{"compound": "Nb4C3", "space_group": "R3m", "method": "GGA-PBEsol", "energy of formation [eV per atom]": -0.6}
{"compound": "tetragonal intermetallic MgPtPd2", "space_group": "P4/mmm", "method": "GGA-PBEsol", "energy of formation [eV per atom]": -0.5}
{"compound": "monoclinic Li2CdSnSe2Te2", "space_group": "C2", "method": "PET-OMat-S (machine-learned potential)", "energy of formation [eV per atom]": -0.7}
{"compound": "cubic zirconium germanide (Zr3Ge)", "space_group": "Pm-3m", "method": "GGA-PBEsol", "energy of formation [eV per atom]": -0.4}
{"compound": "tetragonal magnesium mercury tin phosphide (MgHgSn2P4)", "space_group": "I-4", "method": "r²SCAN", "energy of formation [eV per atom]": -0.2}
{"compound": "monoclinic intermetallic LaAuAl", "space_group": "C2/m", "method": "LAK", "remark": "doubtful: it includes the strain energy of another functional's geometry", "energy of formation [eV per atom]": -0.7}
{"compound": "tetragonal lithium strontium antimonide (LiSrSb)", "space_group": "P4/nmm", "method": "r²SCAN", "energy of formation [eV per atom]": -1.1}
{"compound": "monoclinic ordered SnTe0.75Se0.25", "space_group": "C2", "method": "GGA-PBEsol", "energy of formation [eV per atom]": -0.2}
{"compound": "monoclinic In3BN2As2", "space_group": "Cm", "method": "OFR2", "energy of formation [eV per atom]": 0.0}
{"compound": "rhombohedral Mg2PH", "space_group": "R-3m", "method": "GGA-PBEsol", "energy of formation [eV per atom]": -0.3}
{"compound": "monoclinic GaAl2NP2", "space_group": "Cm", "method": "PET-MAD-S 1.6 (machine-learned potential)", "energy of formation [eV per atom]": -0.7}
{"compound": "tetragonal calcium thioaluminate", "space_group": "I422", "method": "r²SCAN", "energy of formation [eV per atom]": -1.6}
{"compound": "orthorhombic intermetallic Ni2CuAl", "space_group": "Pmmm", "method": "HSE", "energy of formation [eV per atom]": -0.4, "expt.": "Ni2CuAl (alloy, Pm-3m): formation enthalpy = -155.6 kJ/mol, or -0.4032 eV/atom (high-temperature direct reaction calorimetry)"}
{"compound": "tetragonal Ag2PbSiTe4", "space_group": "I-42m", "method": "TM", "remark": "doubtful: it includes the strain energy of another functional's geometry", "energy of formation [eV per atom]": 0.0}
{"compound": "monoclinic scandium indium aluminum oxide (ScIn2AlO6)", "space_group": "C2/m", "method": "GGA-PBEsol", "energy of formation [eV per atom]": -2.4}
{"compound": "tetragonal lanthanum yttrium hydride (LaYH4)", "space_group": "P4/nmm", "system": "superlattice with a 2 + 2 repeat", "method": "GGA-PBEsol", "energy of formation [eV per atom]": -0.7}